Task: estimate the BLYP result for C1 N3 Nb4 (Cmm2).
Answer: calculated band gap 0.0 eV

Task: estimate the HSEsol result for zinc-blende gallium monoarsenide (F-43m).
Answer: calculated band gap 0.9 eV
In experiments on GaAs (F-43m), the band gap is 1.42 eV (298 K, direct).

Task: estimate the DFT (PBEsol) result for CuAl2 (P-3m1).
Answer: calculated band gap 0.0 eV
Experiment gives CuAl2 (CuAl2 type, I4/mcm) a band gap of 0 eV (a metal, no gap).

Task: estimate the SCAN result for Zr3C2 (P63/mmc).
Answer: calculated band gap 0.0 eV

Task: estimate the DFT (r2SCAN) result for Al3 As5 In2 (I-4m2) (+2.25% shear strain between [100] and [001]).
Answer: calculated band gap 1.4 eV

Q: What does LDA (VWN) give for hexagonal trilithium antimonide (P6₃/mmc) (at 3 GPa)?
A: The calculated band gap is 0.3 eV.
In experiments on Li3Sb (α, Na3As type, P63/mmc) at ambient pressure, the band gap is 1.0 eV (thermal gap, approximate).

Q: What does DFT (LDA) give for hafnium germanate (HfGeO₄) (Cmmm) (+1% biaxial strain in the (001) plane)?
A: The calculated band gap is 1.6 eV.

Q: What does WC give for Al1 Ga5 N6 (P31m) (+4.5% biaxial strain in the (0001) plane)?
A: The calculated band gap is 1.6 eV.

Task: estimate the DFT (r2SCAN) result for Ge2 Mn1 Nb1 (P2₁).
Answer: calculated band gap 0.0 eV

Task: estimate the DFT (PBE) result for Ba2YNbO6 (Fm-3m) (+1.8% shear strain between [110] and [001]).
Answer: calculated band gap 2.9 eV
When unstrained Ba2YNbO6 (Fm-3m) is measured, the band gap is 3.8 eV (powder, diffuse reflectance).

Task: estimate the vdW-DF-C09 result for Co1 Cu1 (R-3m).
Answer: calculated band gap 0.0 eV

Q: What does DFT (r2SCAN) give for O5 Sc2 Zn2 (P6₃/mmc)?
A: The calculated band gap is 3.0 eV.

Q: What does GW (G0W0@PBE) give for Cu2 Ga1 O4 Sc1 (P-3m1) (at 6 GPa)?
A: The calculated band gap is 2.4 eV.

Task: estimate the HSE06@PBE result for Cs1 Li1 O6 Ta2 (Amm2).
Answer: calculated band gap 4.5 eV

Task: estimate the DFT (PBEsol) result for Hg3 Mg1 Te5 Zn1 (Imm2) (+1.5% biaxial strain in the (100) plane).
Answer: calculated band gap 0.0 eV

Q: What does HSE06@PBE give for AgInSTe (I212121)?
A: The calculated band gap is 1.0 eV.

Task: estimate the GW (G0W0@PBE) result for lithium chloride (LiCl) (Pm-3m).
Answer: calculated band gap 6.7 eV
Experimentally, LiCl (NaCl structure, Fm-3m) has a band gap of 9.4 eV.

Q: What does HSE06@PBE give for Ca1 O6 Pb1 Zr2 (R3m)?
A: The calculated band gap is 5.2 eV.

Q: What does HSE06@PBE give for a sheet of Hf2 S3 Se1?
A: The calculated band gap is 1.8 eV.

Task: estimate the DFT (r2SCAN) result for Ba1 Bi1 Hf1 Na1 O6 (F-43m).
Answer: calculated band gap 1.8 eV

Q: What does rSCAN give for C1 Mg1 Se1 Sn1 (R3m) (-1.6% uniaxial strain along [11-20])?
A: The calculated band gap is 0.0 eV.

Q: What does BLYP give for Ge1 Si1 (P-3m1) (+2.4% biaxial strain in the (11-20) plane)?
A: The calculated band gap is 0.0 eV.
As measured, Si0.5Ge0.5 (alloy, amorphous) has an optical gap of 1.45 eV (film, hydrogenated a-Si,Ge:H, about 50 at.% Ge, glow discharge, Tauc plot).

Task: estimate the PBE0 result for niobium monophosphide (NbP) (I4₁md) (-1% biaxial strain in the (110) plane).
Answer: calculated band gap 0.0 eV
Measurements on unstrained NbP (non-centrosymmetric tetragonal, I41md) find a band gap of 0 eV (metallic, no gap).

Q: What does revPBE give for Al1 Ga1 Se3 (C2/m) (at 1 GPa)?
A: The calculated band gap is 0.3 eV.

Q: What does DFT (PBEsol) give for In2GaP2Sb (Imm2) (on the lattice of In2GaAs2Sb)?
A: The calculated band gap is 0.0 eV.

Q: What does hybrid DFT (HSE06) give for Cd1 Hg1 S2 (P-4m2)?
A: The calculated band gap is 0.9 eV.

Task: estimate the DFT (PBEsol) result for a sheet of ZnSiS3.
Answer: calculated band gap 0.0 eV

Q: What does DFT (PBE) give for Pb1 Se2 Zn1 (P-6m2)?
A: The calculated band gap is 0.3 eV.

Q: What does DFT (PBEsol) give for Ba1 P1 Se3 (P2₁/c)?
A: The calculated band gap is 2.1 eV.

Task: estimate the DFT (LDA) result for Sc5In2N7 (C2/m) (-1.6% biaxial strain in the (010) plane).
Answer: calculated band gap 0.8 eV

Task: estimate the GW (G0W0@PBE) result for Al1 N3 Sc2 (Immm) (+3% biaxial strain in the (001) plane).
Answer: calculated band gap 1.5 eV

Task: estimate the GLLB-SC result for a sheet of Ge2 Sb1 Sc1 Se5.
Answer: calculated band gap 1.2 eV